Simulation summary

crystal, case, method, average volume per atom [Å³/atom], expt.
ZrGa2-type Al₂Ti, -2% [010] uniaxial strain, EAM (force field), 17, unstrained Al2Ti (Cmmm): volume 16.09 Å³/atom (diffraction)